At the r²SCAN level, HfTiSb (space group I4mm, no. 107) shows a volume of 20.0 A^3/atom.

In experiments on unstrained TaSrNO2 (I4/mcm), the band gap is 2.1 eV. According to HSE, TaSrNO2 (space group P4mm, no. 99) (using the BaTaNO2 cell parameters) (remark: doubtful: two programs disagree under PBEsol) has a calculated VBM–CBM gap of 2.78 eV.

According to r²SCAN, ordered LiMg0.25Zn0.75As (space group P-43m, no. 215) has a direction-averaged lattice contribution to the thermal conductivity at room temperature of 5.248 W m⁻¹ K⁻¹ and an average lattice thermal conductivity of the isotopically pure crystal at room temperature of 5.404 W m⁻¹ K⁻¹.

At the r²SCAN level, ordered In0.5Al0.5N (space group P3m1, no. 156) ((11-20)-plane biaxial strain: +1%) shows a volume of 13.1 A^3/atom.

At the GGA-PBEsol level, ScAgNa2Cl6 (space group R-3, no. 148) shows an ε_s of 9.2.

At the r²SCAN level, Sr6AlFeO2 (space group Fm-3m) (remark: doubtful: the run may have ended in a false, metastable or unconverged electronic or spin state) shows a maximum zone-centre phonon frequency ω_max of the modelled cell of 236.6 cm-1.

According to r2SCAN+rVV10, NbHfS2Te2 (space group P3m1, no. 156) has a softest optical mode frequency at q = 0 (negative if unstable) of 16.93 cm-1.

According to evGW0@r2SCAN, AlTaO4 (space group I41md) has a calculated VBM–CBM gap of 4.86 eV.

As measured, Bi0.5Na0.5TiO3 (rhombohedral perovskite, R3c) has a band gap of 3.07 eV (powder, UV-vis absorption). At the r2SCAN+D3(BJ)-ATM level, NBT (space group P4mm, no. 99) shows a calculated VBM–CBM gap of 2.81 eV.

According to r²SCAN, HgP2 (space group Pna21, no. 33) (remark: without LO-TO splitting) has a maximum zone-center phonon frequency (no LO-TO splitting) of 463 cm-1.

According to GGA-PBEsol, InBAl3Sb5 (space group Imm2, no. 44) (remark: without LO-TO splitting) has a maximum zone-center phonon frequency (no LO-TO splitting) of 458 cm-1.

According to GGA-PBEsol, AlGaS2Se (space group Cm, no. 8) has a softest optical mode frequency at q = 0 (negative if unstable) of 82.75 cm-1, a ⟨ε_∞⟩ of 6.163 and a n_∞ (orientational average) of 2.483.

At the GGA-PBEsol level, ZnLi2SiSe2S2 (space group C2, no. 5) shows a volume of 20.6 A^3/atom.

According to PET-MAD-S 1.6 (machine-learned potential), Al2RhPt2Ru (space group P-4m2, no. 115) (remark: without LO-TO splitting) has a maximum zone-center phonon frequency (no LO-TO splitting) of 377 cm-1.

In the lab, Al3GaN4 (alloy, P63mc) shows a band gap of 5.2 eV (film, doped, 295 K, photoluminescence). According to HSE, Al3GaN4 (space group Amm2) has a calculated VBM–CBM gap of 4.55 eV.

According to HSE, SnThLi2Se4 (space group P2/m, no. 10) has a calculated lowest direct band-gap energy E_dir of 1.544 eV.

At the GGA-PBEsol level, V5W4 (space group P-3m1) shows a volume of 14.1 A^3/atom.

At the vdW-DF level, Ga3P2Bi (space group P3m1) shows an electronic density of states near the Fermi level (within about 0.2 eV) of 0.161 states/eV per atom.

At the TM level, Hf2OSe (space group R3m, no. 160) shows a volume of 15.1 A^3/atom.

According to HSE, ZnAgPd2 (space group Fm-3m, no. 225) (at 16 GPa) has a calculated VBM–CBM gap of 0.00 eV.

According to BEEF-vdW, In2AuSrGe (space group I4mm, no. 107) has a volume of 26.4 A^3/atom.

According to r²SCAN, RhNiBaGe2 (space group I-4m2, no. 119) has a formation energy from the elements of -0.61 eV atom⁻¹.

At the r²SCAN level, L12 Rh3Zr ((111)-plane biaxial strain: +1.2%) (remark: without LO-TO splitting) shows a maximum zone-center phonon frequency (no LO-TO splitting) of 206 cm-1.

According to Stillinger-Weber (force field), Cd2Hg2ZnS5 (space group R3m) (+1.5% biaxial strain in the (0001) plane, other dimensions held) has a softest optical mode frequency at q = 0 (negative if unstable) of 38.09 cm-1.